Within GGA-PBE, the yttrium molybdenum oxide Y<sub>2</sub>Mo<sub>3</sub>O<sub>12</sub> (#155) is found to have a formation energy of -2.57 eV atom⁻¹. the potassium molybdenum sulfide KMo<sub>4</sub>S<sub>8</sub> (#187) was studied in r²SCAN, where its formation energy equals -1.01 eV atom⁻¹. Within r²SCAN+rVV10, SnIrS (Pca21) is found to have a formation energy of -0.38 eV atom⁻¹. the chromium oxide CrO<sub>2</sub> (#12) was studied in r²SCAN+U, where its formation energy equals -2.04 eV atom⁻¹. Experimentally, CrO2 (P42/mnm) has a formation enthalpy of -582 kJ/mol (298 K). the cesium manganese fluoride Cs<sub>3</sub>Mn<sub>2</sub>F<sub>9</sub> (#5) was studied in r²SCAN+U+rVV10, where its formation energy equals -2.95 eV atom⁻¹. BaGa2O4 (I-4) was studied in r²SCAN, where its formation energy equals -2.38 eV atom⁻¹. the zirconium molybdenum gallium boride Zr<sub>3</sub>Mo<sub>2</sub>Ga<sub>3</sub>B (#193) was studied in r²SCAN, where its formation energy equals -0.58 eV atom⁻¹. the manganese iron nitride MnFe<sub>2</sub>N<sub>3</sub> (#36) was studied in r²SCAN, where its formation energy equals -0.22 eV atom⁻¹. Within r²SCAN, the sodium lithium magnesium silicide NaLiMgSi (#216) is found to have a formation energy of -0.14 eV atom⁻¹. Li<sub>8</sub>SiAs (#164) was studied in GGA-PBE, where its formation energy equals -0.39 eV atom⁻¹. AgO (P21/c) was studied in r²SCAN, where its formation energy equals -0.14 eV atom⁻¹. Measurements on it find a formation enthalpy of -12 kJ/mol (at 298 K). Bi2HgTe3 (P-3m1) was studied in r²SCAN+rVV10, where its formation energy equals -0.20 eV atom⁻¹.